Simulation summary

Calculations on Ba2ZnCl6 (P21/c) with r2SCAN+rVV10 yield a density of 3.97 g/cm³, an energy above competing phases of 28 meV/atom and a cohesive energy of 4.03 eV/atom. Calculations on NpO3F (Cm) with HSE06 yield a computed least direct gap of 2.69 eV. With r2SCAN+rVV10, we obtain for beta-Cu2HgI4 (I-42m) a formation energy of -0.2 eV/atom. Calculations on the (023) Mo2N3 surface (C2/m) with r2SCAN yield a work function of 4.5 eV. With HSE06, we obtain for La2O2Te (P-3m1) a computed band gap of 2.0 eV. Calculations on CsNO2 (Cmcm) with HSE06 yield a computed band gap of 4.1 eV. With r2SCAN, we obtain for LaOs2C2 (Fddd) a density of 12.53 g/cm³, a cohesive energy of 7.11 eV/atom and a states at Fermi level of 0.499 per eV per atom. With r2SCAN+rVV10, we obtain for ThGeS (P-3m1) (no spin) a density of 7.18 g/cm³, a cohesive energy of 5.80 eV/atom and a states at Fermi level of 0.239 per eV per atom. In the lab, ThGeS (tetragonal, P4/nmm) shows a density of 8.32 g/cm³ (powder, directly measured density). With PBEsol, we obtain for Pt3Cu2Ga (P63/mcm) a volume of 14 Å³/atom. Calculations on Li2ZnS2 (R3m) with r2SCAN yield a formation energy of -1.3 eV/atom. Calculations on PbSb2O6 (P-31m) with HSE06+D3 yield a computed band gap of 3.4 eV. Measurements on it find an optical gap of 3.54 eV (taking the edge as indirect, at an unstated temperature, by diffuse reflectance, on a powder). With r2SCAN+U, we obtain for BaNiF6 (R-3m) a magnetic moment of 0.0 μB/atom. Calculations on Ba2ScIn3O8 (P21/c) with r2SCAN+rVV10 yield a magnetic moment of 0.0 μB/atom. With our DFT code (PBE), we obtain for the cation-first GaIn3As4/Ga3InAs4 interface with Ga3InAs4 under +0.8% strain (remark: positive if it keeps its carrier in the second material) a valence band offset of -0.0934 eV and a conduction band offset of -0.114 eV. With VASP (PBEsol), we obtain for Si:Ga ([Ga] = 10^19.5 cm⁻³) grown at 1200 °C a log10 of the holes per cm³ of 19.50 and a supersaturation of -0.305 eV. Calculations on Hf2NS2 (R-3m) with r2SCAN yield a magnetic moment of 0.0 μB/atom. With r2SCAN, with faces that a learned potential relaxed and DFT didn't, we obtain for NdCuO2 (P63/mmc) (face: (1 0 4)) a formation energy of a 5 nm particle, from slabs that a learned potential relaxed and DFT didn't of -2.302 eV per atom. With r2SCAN, we obtain for UOSe (P4/nmm) a volume of 18 Å³/atom. When it is measured, the volume is 17.61 Å³/atom (100 K, diffraction). With HSE06+D3, we obtain for defect chalcopyrite ZnGa2Se4 (I-4) a computed band gap of 2.6 eV. In experiments on it, the band gap is 2.2 eV (defect chalcopyrite, 298 K, approximate). With r2SCAN+rVV10, we obtain for Ag2HgOBr2 (Cmc21) a magnetic moment of 0.0 μB/atom. With PBE, we obtain for the (100) rock-salt ThAs surface a work function of 3.1 eV. Calculations on the (211) surface of PtCu (Pm-3m) with r2SCAN yield a surface energy of 1.9 J/m2. With r2SCAN+rVV10, we obtain for Zr4P5Se3 (P4mm) a formation energy of -1.3 eV/atom. With r2SCAN, we obtain for TbAsS (Pnma) a volume of 21 Å³/atom. With r2SCAN, we obtain for alpha-BaZn2As2 a computed band gap of 0.5 eV. When BaZn2As2 (tetragonal ThCr2Si2-type (beta), I4/mmm) is measured, the band gap is 0.23 eV (ceramic, four-probe dc conductivity). Calculations on a neutral vacant oxygen site in Ag2SbTeO7 (Imma) (O-rich regime) with r2SCAN yield a formation energy of 0.4 eV. With r2SCAN, we obtain for the (010) NiO2 surface (Pnnm) (spin-paired calculation) a surface energy of 1.2 J/m2. With a learned potential, on slabs that it relaxed and DFT didn't, we obtain for CaBeF4 (I41/amd) a mean surface energy of the equilibrium shape, from slabs that a learned potential relaxed and DFT didn't of 0.63 J/m², a share of the equilibrium shape on its main form of face, from slabs that a learned potential relaxed and DFT didn't of 55 %, a flatness of the equilibrium shape, from slabs that a learned potential relaxed and DFT didn't of 1, an elongation of the equilibrium shape, from slabs that a learned potential relaxed and DFT didn't of 1.61 and a sphericity of the equilibrium shape, from slabs that a learned potential relaxed and DFT didn't of 0.88. With r2SCAN+rVV10, we obtain for InCrO4Cl (P4/n) a volume of 16 Å³/atom. With PBE, we obtain for the (0001) Ba2Pt surface (P63/mmc) a surface energy of 0.1 J/m2. Calculations on EuCuTeF (P4/nmm) with r2SCAN (remark: the magnetic order is undecided) yield a magnetic moment of 1.8 μB/atom. Calculations on the (101) Pt2B2O surface (I4/mmm) with PBE yield a work function of 4.6 eV.